First-principles data

Within r²SCAN, TiPd4Au3 in I4/mmm, No. 139 is found to have a mean atomic volume of 15.8 Å³ per atom.
BaScHS2 in P4/mmm, No. 123 was studied in r²SCAN, where its mean atomic volume equals 21.3 Å³ per atom.
Within r²SCAN, LaCoBN in P4/nmm, No. 129 is found to have a mean atomic volume of 12.8 Å³ per atom.
Within r²SCAN, MgPt2In3 in Pmc21 is found to have a mean atomic volume of 19.9 Å³ per atom.
C20H18CoN6O10 in P-1, No. 2 was studied in r²SCAN+rVV10, where its mean atomic volume equals 9.3 Å³ per atom.
Cr4TiTe8 in P-3m1, No. 164 was studied in r²SCAN+rVV10, where its mean atomic volume equals 25.4 Å³ per atom.
Within r²SCAN+rVV10, C14H15NO3 in P21, No. 4 is found to have a mean atomic volume of 9.0 Å³ per atom.
BaAgAsS4 in I-4 was studied in r²SCAN+rVV10, where its mean atomic volume equals 29.2 Å³ per atom.
Within r²SCAN, ZrMnNi4 in F-43m, No. 216 is found to have a mean atomic volume of 12.8 Å³ per atom.
Within r²SCAN, Ni2Ga3 in P-3m1 is found to have a mean atomic volume of 13.6 Å³ per atom. In the lab, Ni2Ga3 (P-3m1) shows a volume of 13.89 Å³/atom (diffraction).
Within r²SCAN, Pd10Au11Sn3 in P4mm, No. 99 is found to have a mean atomic volume of 16.7 Å³ per atom.
Within r²SCAN+rVV10, AgSb2Te4 in R-3m, No. 166 is found to have a mean atomic volume of 29.9 Å³ per atom.